Simulation summary

Formula, Symmetry, System, Method, Remark, Volume [Å³/atom], measured
L10 CoNi, -, external pressure of 15 GPa, rev-vdW-DF2, -, 10, -
In₂AlAs₂Sb, "Imm2, No. 44", -, revPBE, -, 31, -
monoclinic zirconium dioxide, "P2₁/c, No. 14", -, rigid-ion Morse (force field), -, 12, volume = 11.70 Å³/atom (diffraction)
Li₂CrSe₂, "P-4m2, No. 115", -, r2SCAN, -, 21, -
In5Ga2P4As3, R3m, -, PET-OMat-S (machine-learned potential), -, 26, -
HfTiVN₃, "P3m1, No. 156", (11-20) in-plane biaxial strain of +1.6%, PBE, doubtful, 10, -
copper(II) stannate (CuSnO₃), "R32, No. 155", external pressure of 5 GPa, PET-OMat-S (machine-learned potential), -, 11, -
InGaAl₄Sb₆, "P3m1, No. 156", (0001) in-plane biaxial strain of -0.8%, PET-OMat-S (machine-learned potential), -, 31, -
nitratine (sodium nitrate), "R-3c, No. 167", -, PBEsol, -, 12, volume = 12.69 Å³/atom (diffraction)
BiSbSeTe2, C2/m, -, PBE+D3(BJ), -, 31, -
boron phosphide (BP), "P-6m2, No. 187", -, PBE, -, 10, BP (F-43m): volume = 11.68 Å³/atom (diffraction)
MgCr₄S₈, "R3m, No. 160", "ε_[11-20] = +4.5%, uniaxial", PBE, -, 19, -
CaMn2SbBi, P3m1, +0.8% uniaxial strain along [11-20], PET-OMat-S (machine-learned potential), -, 27, -
SnSeTe, "P6₃mc, No. 186", -, rev-vdW-DF2, -, 28, -
BaAu₂PbO₄, "C2/m, No. 12", (001) in-plane biaxial strain of +0.75%, MACE-MPA-0 (machine-learned potential), -, 20, -
La2BiAlO6, C2/m, -, r2SCAN, -, 14, -
ZrWO5, I4mm, at 20 GPa, MACE-MPA-0 (machine-learned potential), -, 14, -
SnGe₅, "C2/m, No. 12", -, r2SCAN, -, 25, -
fluorite-type cobalt disilicide, -, -, r2SCAN, -, 13, volume = 12.87 Å³/atom (diffraction)
SiSn, "P6₃mc, No. 186", -, PET-OMat-S (machine-learned potential), -, 28, -
Na4Cr4PAs3, Pmm2, +1.6% uniaxial strain along [001], PBEsol, -, 19, -
CuSn₄, "Ccce, No. 68", -, r2SCAN+D3(BJ), -, 23, -
Sr₂TiSnO₆, "Fm-3m, No. 225", external pressure of 6 GPa, PBE, -, 13, -
Ru3NiCuAl3, Amm2, -, PBEsol, -, 13, -